Calculated properties

[AK13] hexagonal KInO2 (space group P63/mmc, hexagonal): one-third of the trace of the high-frequency dielectric tensor = 3.306, directionally averaged long-wavelength refractive index = 1.818, optical birefringence (extraordinary minus ordinary) = -0.155
[DFT (PBEsol)] gamma-cuprous iodide, at p = 2 GPa (remark: without LO-TO splitting): highest Γ-point phonon frequency = 162 cm-1; vs measured: CuI (F-43m) at ambient pressure: highest zone-centre phonon 133 cm⁻¹ (single crystal, 80 K, Raman)
[r2SCAN meta-GGA] trigonal ordered MgPbS0.5Se1.5 (space group P3m1, trigonal), constrained to the Mg2Cd2SSe3 lattice (remark: without LO-TO splitting): highest Γ-point phonon frequency = 360 cm-1
[HSE06 hybrid DFT] CoNi2Cu3Zn3Al3 (space group Cmm2): density of states within about 0.4 eV of the Fermi energy = 0.325 states/eV per atom, mixing enthalpy with respect to P4mm NiCuZnAl and P4mm CoCuZnAl = 57.85 meV/atom
[rVV10] tellurobismuthite (bismuth(III) telluride), uniaxial strain ∥ [11-20]: -1.5%: strain energy per atom = 1.145 meV/atom, uniaxial stress σ (positive in tension) = -0.678 GPa
[sX-LDA] rhombohedral AcRhH6 (space group R-3m, rhombohedral), (0001) biaxial strain, ε = -3%: computed bandgap = 2.6 eV
[r2SCAN meta-GGA] tetragonal LuScO2S (space group P4mm, tetragonal): enthalpy of formation = -3.3 eV atom⁻¹
[PET-MAD-S 1.6 (machine-learned potential)] ZrMoGe2Sb2 (space group P4mm): lowest zone-centre optic mode frequency (negative when imaginary) = 103.0 cm-1
[LC-ωPBE] trigonal zinc titanium nitride (space group P3m1, trigonal): computed bandgap = 6.9 eV
[PET-OMat-S (machine-learned potential)] orthorhombic ordered Ga0.2Al0.8N (space group Immm, orthorhombic), uniaxial strain ∥ [010]: +1.5%: strain energy per atom = 1.717 meV/atom, uniaxial stress σ (positive in tension) = 4.039 GPa
[WC] hexagonal RbAgSc2S4 (space group P-6m2, hexagonal): mean atomic volume = 21 Å³ per atom
[DD-r²SCANH] CdZn5SSe5 (space group Cm): computed direct gap Eg,dir = 2.818 eV
[r2SCAN meta-GGA] orthorhombic ordered Sn1.5Si1.5Pb (space group Amm2, orthorhombic) (remark: doubtful: the cell and its end members may not have kept one structure): mixing enthalpy with respect to Amm2 Sn5Si3 and Amm2 Pb5Si3 = 19.39 meV/atom
[MS1] tetragonal Fe2CoMn2Ni (space group P4mm, tetragonal) (remark: doubtful: it includes the strain energy of another functional's geometry): enthalpy of formation = 0.1 eV atom⁻¹
[HSE06 hybrid DFT] orthorhombic WTaMo4 (space group Cmmm, orthorhombic): mean atomic volume = 16 Å³ per atom
[r2SCAN meta-GGA] cubic YAg5 (space group F-43m, cubic) (remark: without LO-TO splitting): highest Γ-point phonon frequency = 253 cm-1
[rVV10] LaRhAs (space group I41md), -0.75% biaxial strain in the (001) plane: mean atomic volume = 23 Å³ per atom; vs measured: unstrained LaRhAs (I41md): volume 21.84 Å³/atom (diffraction)
[r2SCAN meta-GGA] zincite (zinc(II) oxide), uniaxial strain ∥ [11-20]: +1%: mean strain normal to the load axis = -0.374 %
[DFT (PBEsol)] triclinic SrCl4 (space group P-1, triclinic): static εr = 9
[vdW-DF-cx] hexagonal CaPtAl (space group P-62m, hexagonal): density of states within about 0.2 eV of the Fermi energy = 0.466 states/eV per atom
[DFT (PBEsol)] tetragonal barium indium oxide (space group P4/mmm, tetragonal) (remark: without LO-TO splitting): highest Γ-point phonon frequency = 703 cm-1
[AM05] tetragonal HfInN2 (space group P4/mmm, tetragonal): density of states within about 0.4 eV of the Fermi energy = 0.274 states/eV per atom, highest Γ-point phonon frequency of the simulation cell = 500.2 cm-1
[MACE-MPA-0+D3(BJ) (machine-learned potential)] monoclinic K4AuI2Cl (space group P2/m, monoclinic): lowest zone-centre optic mode frequency (negative when imaginary) = 25.47 cm-1
[GW (G0W0@r²SCAN)] Pb3SnSe2Te2 (space group R3m): computed bandgap = 0.6 eV
[MACE-MPA-0 (machine-learned potential)] monoclinic Cd2La2CuAgP4 (space group Cm, monoclinic), constrained to the Mg2La2CuAgP4 lattice: lowest zone-centre optic mode frequency (negative when imaginary) = 66.08 cm-1
[PET-OMAD-S (machine-learned potential)] cubic Sc3ZnN (space group Pm-3m, cubic): bulk elastic modulus = 113 GPa
[BEEF-vdW] rhombohedral Ga5N2Sb3 (space group R3m, rhombohedral): mean atomic volume = 23 Å³ per atom
[rev-vdW-DF2] orthorhombic magnesium metagermanate (space group Pmma, orthorhombic): ρ = 4.198 g cm⁻³, average nearest-neighbour interatomic distance = 1.812 angstrom, cell parameter a = 8.062 angstrom, lattice parameter b = 3.012 angstrom, unit-cell edge length c = 4.722 angstrom, closest interatomic contact involving magnesium = 1.989 angstrom; vs measured: MgGeO3 (ilmenite, R-3): density 4.97 g/cm³
[r2SCAN meta-GGA] orthorhombic AgPSnS4 (space group Imma, orthorhombic): mean atomic volume = 21 Å³ per atom
[OFR2] tetragonal HfTiMnAu (space group P4mm, tetragonal), constrained to the HfTiMnNi lattice: density of states within about 0.2 eV of the Fermi energy = 0.729 states/eV per atom, mean magnitude of the group velocity on the Fermi surface = 3.621 10⁵ m/s
[DD-RSH-CAM] monoclinic Sr4O3F2 (space group C2/m, monoclinic): computed direct gap Eg,dir = 7.090 eV
[r2SCAN meta-GGA] PbSi5C6 (space group Pmm2): harmonic average of the effective mass of holes over crystal directions = 0.691 m_e